Computed values

Calculations on NiMg2H4 (Fddd) with r2SCAN meta-GGA yield a heat of formation of -0.15 eV/atom.

Calculations on Sc2ZrN3 (P4/nmm) with r2SCAN meta-GGA yield a ρ of 5.32 g/cc, an energy above the lowest-energy combination of other phases of 18 meV atom⁻¹, a cohesion energy of 6.81 eV/atom and a DOS at the Fermi level of 0.16 per eV per atom.

Calculations on YTh3 (R-3m) with r2SCAN meta-GGA yield an ω_max(Γ) without LO-TO splitting of 116 cm-1, a lowest optical phonon frequency of 34 cm-1 and a frequency ω for in-phase motion of yttrium and its periodic copies of 72 cm-1.

Calculations on CsBe2BO3F2 (R32) with r2SCAN meta-GGA yield a net spin moment of 0.00 μ_B/atom.

Calculations on Os3ReSc2 (P63/mmc) with DFT (PBEsol) yield a net spin moment of 0.00 μ_B/atom.

With DFT (PBEsol), we obtain for YIrH3 (Pm-3m) a net spin moment of 0.00 μ_B/atom.

Calculations on Li3PH2 (Pmc21) with r2SCAN+rVV10 yield a net spin moment of 0.00 μ_B/atom.

With DFT (PBEsol), we obtain for Sn2Na2O3 (I213) (compare: mixture) a band gap calculated with the PBEsol functional of 0.15 eV.

With r2SCAN meta-GGA, we obtain for ullmannite-type NiSbSe a cell volume per atom of 18.9 Å^3/atom. When it is measured, the volume is 18.79 Å³/atom (diffraction).

Calculations on SbSeBr (Pnma) with G₀W₀@r2SCAN yield a smallest direct quasiparticle gap from G0W0 on top of r2SCAN of 2.39 eV and a G₀W₀/r²SCAN gap difference Eg(direct) − Eg(fundamental) of 0.24 eV.

Calculations on Ir2VB2 (Cc) with r2SCAN meta-GGA yield a heat of formation of -0.40 eV/atom.

Calculations on InSCl (P21/m) with HSE06 hybrid DFT yield a calculated minimum direct band gap of 2.67 eV.

Calculations on Be2ZrH (P-6m2) with r2SCAN meta-GGA yield a net spin moment of 0.00 μ_B/atom.

Calculations on NaNO2 (Imm2) with r2SCAN meta-GGA yield a heat of formation of -0.93 eV/atom. As measured, NaNO2 (Imm2) has a formation enthalpy of -0.92929 eV/atom (298 K).

Calculations on BaZn2P2 (I4/mmm) with r2SCAN+rVV10 yield a net spin moment of 0.00 μ_B/atom.

With r2SCAN+rVV10, we obtain for Zr2BSb (P63/mmc) a calculated band gap Eg of 0.00 eV.